1. ReMoS2Se2 in C2/m, isolated sheet, 2-layer: PBE+D3(BJ) work function 4.54 eV
2. InGa2Al3P6 in P31m: DFT-PBE energy of formation -0.48 eV/atom
3. (100) CaGa3Si surface in I4mm, 6.8-Å-thick slab: PBE+D3 density of states within about 0.2 eV of the Fermi level 0.350 states/eV per atom
4. zinc blende ZnS in F-43m: AM05 longitudinal speed of sound in a polycrystal 5.408 km/s, transverse speed of sound in a polycrystal 2.893 km/s, elastic Debye temperature 358.0 K; vs experiment: longitudinal speed of sound 5.51 km/s (β), transverse speed of sound 2.776 km/s (295 K, Voigt-Reuss-Hill average of measured elastic constants), Debye temperature 300 K (zincblende, 300 K)